DFT results

When alpha-Ti (P6₃/mmc, No. 194) (-0.8% equibiaxial strain in (0001)) is calculated with DFT-PBEsol (remark: without LO-TO splitting), the highest optical phonon frequency at Γ is 190 cm-1.
We ran DFT-PBEsol on SrRh2Ge2 (I4/mmm) (remark: without LO-TO splitting) and found that its highest optical phonon frequency at Γ is 264 cm-1.
We ran DFT (LDA) on alpha-MoB₂ (P6/mmm, No. 191) (remark: without LO-TO splitting) and found that its highest optical phonon frequency at Γ is 857 cm-1.
When YInN2 (P-4m2) is calculated with DFT-PBE (remark: without LO-TO splitting), the highest optical phonon frequency at Γ is 543 cm-1.
We ran DFT-PBEsol on tetragonal GeO₂ (-1.2% equibiaxial strain in (001)) (remark: without LO-TO splitting) and found that its highest optical phonon frequency at Γ is 840 cm-1. Measurements on unstrained GeO2 (rutile-type, P42/mnm) find a highest zone-centre phonon of 873 cm⁻¹ (300 K, micro-Raman spectroscopy).
When MgCuBi (F4̄3m, No. 216) (lattice parameters set to MgCuSn values) is calculated with DFT (LDA) (remark: without LO-TO splitting), the highest optical phonon frequency at Γ is 238 cm-1.
We ran PET-OMAD-S (machine-learned potential) on HfZr2C2N (P3m1) (remark: without LO-TO splitting) and found that its highest optical phonon frequency at Γ is 643 cm-1.
We ran DFT-PBEsol on elpasolite Cs2NaYBr6 (Fm-3m) (remark: without LO-TO splitting) and found that its highest optical phonon frequency at Γ is 201 cm-1.
We ran DFT-PBEsol on delta′-NbN (P63/mmc) (remark: without LO-TO splitting) and found that its highest optical phonon frequency at Γ is 662 cm-1.
When Nowotny–Juza LiCdP is calculated with optB88-vdW (remark: without LO-TO splitting), the highest optical phonon frequency at Γ is 271 cm-1.
We ran DFT-PBEsol on zinc-blende AlAs (F4̄3m, No. 216) (uniaxial strain ∥ [110]: -2.4%) (remark: without LO-TO splitting) and found that its highest optical phonon frequency at Γ is 361 cm-1. As measured, unstrained AlAs (zinc blende, F-43m) has a highest zone-centre phonon of 363 cm⁻¹ (Raman).
We ran SevenNet-0 (machine-learned potential) on CdO (Fm-3m) (-1.5% biaxial strain in the (111) plane) (remark: without LO-TO splitting) and found that its highest optical phonon frequency at Γ is 258 cm-1. As measured, unstrained CdO (rocksalt, Fm-3m) has a highest zone-centre phonon of 262 cm⁻¹ (infrared measurements).
When ReC₂ (P6₃/mmc, No. 194) (lattice parameters set to ReB₂ values) is calculated with PET-OMAD-S (machine-learned potential) (remark: without LO-TO splitting), the highest optical phonon frequency at Γ is 574 cm-1.
When hcp Ru (P63/mmc) (at 3 GPa) is calculated with PET-OMAD-S (machine-learned potential) (remark: without LO-TO splitting), the highest optical phonon frequency at Γ is 261 cm-1.
We ran DFT-PBEsol on zinc-blende HgSe (F-43m) (at 4 GPa) (remark: without LO-TO splitting) and found that its highest optical phonon frequency at Γ is 146 cm-1. Measurements on HgSe (F-43m) at ambient pressure find a highest zone-centre phonon of 133 cm⁻¹ (90 K, Raman scattering).
When Nb₂HfC (P6₃/mmc, No. 194) is calculated with DFT-PBEsol (remark: without LO-TO splitting), the highest optical phonon frequency at Γ is 632 cm-1.
We ran DFT-PBEsol on CaAl2Si2-type BaMg2As2 (P-3m1) (remark: without LO-TO splitting) and found that its highest optical phonon frequency at Γ is 266 cm-1.
We ran DFT-PBEsol on LaH3 (Fm-3m) (remark: without LO-TO splitting) and found that its highest optical phonon frequency at Γ is 961 cm-1.
When InAl₂SbAs₂ (I4̄m2, No. 119) is calculated with DFT-PBE (remark: without LO-TO splitting), the highest optical phonon frequency at Γ is 344 cm-1.
We ran DFT-PBEsol on cubic BAs (F4̄3m, No. 216) (uniaxial strain ∥ [110]: -2.25%) (remark: without LO-TO splitting) and found that its highest optical phonon frequency at Γ is 712 cm-1. When unstrained BAs (zinc blende, F-43m) is measured, the highest zone-centre phonon is 698 cm⁻¹ (single crystal, 294 K, Raman spectroscopy).
We ran EAM (force field) on AgMo (Cmme) (remark: without LO-TO splitting) and found that its highest optical phonon frequency at Γ is 250 cm-1.
We ran PET-MAD-S 1.6 (machine-learned potential) on NiB (Cmcm) (+1% biaxial strain in the (001) plane) (remark: without LO-TO splitting) and found that its highest optical phonon frequency at Γ is 734 cm-1.
We ran DFT-PBEsol on ordered Mg₀.₅Hg₀.₅Se (P4̄m2, No. 115) (remark: without LO-TO splitting) and found that its highest optical phonon frequency at Γ is 278 cm-1.
When ordered Ga₀.₅Al₀.₅N (P3m1, No. 156) is calculated with DFT-PBEsol (remark: without LO-TO splitting), the highest optical phonon frequency at Γ is 767 cm-1.
We ran DFT-PBEsol on Hg₃STe₂ (I4̄m2, No. 119) (remark: without LO-TO splitting) and found that its highest optical phonon frequency at Γ is 211 cm-1.
We ran DFT-PBEsol on AlB2-type VB₂ (P6/mmm, No. 191) (remark: without LO-TO splitting) and found that its highest optical phonon frequency at Γ is 945 cm-1.
When GaAl2SbP2 (P3m1) is calculated with DFT-PBEsol (remark: without LO-TO splitting), the highest optical phonon frequency at Γ is 425 cm-1.
We ran DFT-PBEsol on Na₂ZnGe (F4̄3m, No. 216) (remark: without LO-TO splitting) and found that its highest optical phonon frequency at Γ is 214 cm-1.
When antifluorite Mg₂Sn (under biaxial strain of +3% in the (001) plane, other dimensions fixed) is calculated with PET-MAD-S 1.6 (machine-learned potential) (remark: without LO-TO splitting), the highest optical phonon frequency at Γ is 214 cm-1. Experimentally, unstrained Mg2Sn (antifluorite, Fm-3m) has a highest zone-centre phonon of 221 cm⁻¹ (ceramic, 300 K, Raman spectroscopy).
When TaNbCN (P3m1, No. 156) is calculated with MACE-MPA-0 (machine-learned potential) (remark: without LO-TO splitting), the highest optical phonon frequency at Γ is 464 cm-1.
We ran DFT (r2SCAN) on B1 ScAs (under an applied pressure of 15 GPa) (remark: without LO-TO splitting) and found that its highest optical phonon frequency at Γ is 302 cm-1.
We ran PBEsol+D3 on AlBNAs (R3m, No. 160) (remark: without LO-TO splitting) and found that its highest optical phonon frequency at Γ is 877 cm-1.